Simulation summary

[r2SCAN meta-GGA] (102)-oriented Al2CaSiN4 surface (I-42m): VBM depth below vacuum = 4.4 eV
[Boltzmann equation in r2SCAN, with As's mass set to 209] chalcopyrite BeSiAs2 (I-42d), temperature: 300, mass of: As, mass: 209.0: r2SCAN Boltzmann-transport lattice thermal conductivity κ_lat at 300 K, averaged over x, y and z, with the mass of one element artificially changed = 106.32 W/(m·K), largest eigenvalue of κ_lat (r2SCAN, phonon BTE, T = 300 K, one element's mass altered) = 106.49 W/(m·K), smallest principal component of the lattice thermal conductivity tensor at 300 K from the Boltzmann transport equation with r²SCAN and a modified mass for one element = 105.98 W/(m·K), r2SCAN-BTE phonon thermal conductivity anisotropy factor (highest/lowest direction) at 300 K after changing the atomic mass of one element = 1.00, κ_lat (avg., isotopically pure, 300 K, r2SCAN-BTE, mass of one element modified) = 106.77 W/(m·K), r²SCAN BTE mode-averaged phonon linewidth normalized by frequency at 300 K with mass substitution on one element = 0.18 %
[r2SCAN meta-GGA] CdCu2SiSe4 (I-42m): total magnetic moment per atom = 0.0 μB per atom
[r2SCAN0] ZnMg3Te4 (P-43m): ion-clamped dielectric constant = 5.16, wavenumber of the lowest optical phonon at the Γ point = 60 cm-1, maximum zone-center phonon frequency with LO-TO splitting = 299 cm-1
[r2SCAN+rVV10] CdMg2Se3 (Cmc21), temperature: 300: lattice thermal conductivity κL in the c direction at 300 K from the phonon BTE with the r2SCAN functional = 5.89 W/(m·K)
[HSE06 hybrid DFT] Ga7Ni3 (Im-3m): theoretical energy gap = 0.0 eV
[HSE06 hybrid DFT] chalcopyrite AlAgSe2: theoretical Eg (direct) = 2.30 eV, theoretical band gap in the presence of spin-orbit coupling = 2.25 eV, density = 4.90 g/cm3, formation energy ΔEcp relative to the most competing phases = -75 meV/atom [expt.: band gap 2.55 eV, band gap 2.7 eV (powder, diffuse reflectance), density 5.07 g/cm³ (chalcopyrite, X-ray)]
[r2SCAN meta-GGA] Sc5Li3O8 (R-3m): G-modulus = 95 GPa, Young's modulus E = 233 GPa